First-principles data

WS2 (space group P63/mmc), sheet, 1 layer by PBE → electron affinity 3.60 eV; vs observed: WS2 (R3m): electron affinity 3.62 eV (film, 1 layer, inverse photoemission with UPS)
(10-10) HfSi surface (space group No. 194), 12.8 Å film by PW91 (remark: doubtful) → density of states within about 0.2 eV of the Fermi level 0.274 states/eV per atom
WSi2, (101)-oriented film, about 9 Å thick, with As for the outermost Si by PBE → work function 4.54 eV
t-ZrO2, O-site N, 12.5% N by HSE06@PBE (remark: doubtful) → theoretical widest gap near the Fermi level 2.059 eV; vs observed: undoped ZrO2 (tetragonal, P42/nmc): band gap 5.8 eV
(110) TaMoCo2 surface (space group No. 47), 8.6 Å film by PBE → density of states within about 0.2 eV of the Fermi level 1.231 states/eV per atom
LiAgCl2 (space group No. 31), neutral Cl self-interstitial, under +0.5% of biaxial strain in the (001) plane, 32-atom cell by r²SCAN → theoretical widest gap near the Fermi level 2.596 eV, theoretical gap between filled and empty levels 0.199 eV
ScNbO4 (space group No. 31) by PBEsol → lattice constant a 3.384 Å, lattice constant b 7.555 Å, lattice constant c 5.302 Å, density 4.945 g/cm³, mean distance to the nearest neighbour 1.959 Å, shortest distance between two atoms 1.837 Å
PdPt3Ge2Si2 (space group No. 6) by vdW-DF-cx → density of states within about 0.4 eV of the Fermi level 0.255 states/eV per atom